DFT results

crystal; symmetry; case; experimental value; theory; remark; volume [Å³ per atom]
ordered Cd0.5Zn0.5; No. 221; -; -; TM; -; 17.4
Sn4SeS3; P-1; -; -; r2SCAN+rVV10; -; 24.9
AgGaKFrCl6; No. 216; -; -; hybrid DFT (HSE06); -; 27.3
Mo2W2P5As3; No. 8; -; -; PET-OMAD-S (machine-learned potential); -; 15.3
Pt7NiGe4; C2/m; -; -; hybrid DFT (HSE06); -; 14.9
Ti2NbB4; Immm; -; -; DFT-LDA; -; 9.5
LiTaO3; Pnma; -; LiTaO3 (R3c): volume = 10.57 Å³/atom (293 K, diffraction); DFT (PBEsol); -; 10.2
PbHgSe2; No. 115; -; -; PET-OMat-S (machine-learned potential); -; 35.5
C12H14N4O6Cd; P-1; -; -; rVV10; -; 9.7
AlGa5P4Sb2; No. 156; -; -; DFT (r2SCAN); -; 23.0
Y2Si2O7 (yttrium disilicate); No. 11; -0.5% equibiaxial strain in (010); unstrained Y2Si2O7 (P21/m): volume = 12.79 Å³/atom (diffraction); DFT (PBEsol); -; 12.7
WNi5Al4; P4/mmm; -1.5% biaxial strain in the (001) plane; -; DFT (PBEsol); -; 11.8
Ti2ZrSe6; No. 12; +2% equibiaxial strain in (001); -; rev-vdW-DF2; -; 24.1
PtCoMnMg; No. 111; +2% equibiaxial strain in (100); -; MACE-MPA-0 (machine-learned potential); -; 14.2
SnPb2S3; No. 38; -; -; rev-vdW-DF2; -; 25.3
Ga2Mn6C; No. 225; -; -; DFT (r2SCAN); doubtful; 12.3
MoSSe; No. 6; -; -; r2SCAN+D3(BJ); -; 19.2
hcp copper; No. 194; -; Cu (Fm-3m): volume = 11.50 Å³/atom (diffraction); GFN1-xTB (tight binding); -; 14.0
D022 Ni3Nb; -; +1% uniaxial deformation along [001]; unstrained Ni3Nb (I4/mmm): volume = 12.14 Å³/atom (diffraction); DFT (PBEsol); -; 11.9
Ag9Cu; C2/m; at 16 GPa; -; GFN1-xTB (tight binding); -; 16.6
K2MnF4; Fmmm; -; -; DFT (PBEsol); -; 16.3
Ni3Co3FeMn; No. 66; -; -; SevenNet-l3i5 (machine-learned potential); -; 10.9
MgCd4Zn2Te7; Imm2; -; -; DFT (PBEsol); -; 32.2
Rb2TeCl4Br2; I4/mmm; -; -; SCAN; -; 31.6
AlCo7; No. 225; -; -; EAM (force field); -; 11.7
Sn3Pd8; No. 12; -; -; hybrid DFT (HSE06); -; 16.2
Ba2BiO3F; P4/nmm; -; -; hybrid DFT (HSE06); -; 20.2
InAl3Se4; P63mc; -; -; MACE-MPA-0+D3(BJ) (machine-learned potential); -; 25.8
InCuMn2; No. 216; -; -; PET-OMat-S (machine-learned potential); -; 15.0
Cd2Zn3Se3Te2; R3m; -; -; vdW-DF-cx; -; 28.1
In4AlNSb4; R3m; -; -; hybrid DFT (HSE06); -; 30.0
In2BSbAs2; Imm2; -1% uniaxial strain along [100]; -; PET-MAD-S 1.6 (machine-learned potential); -; 24.5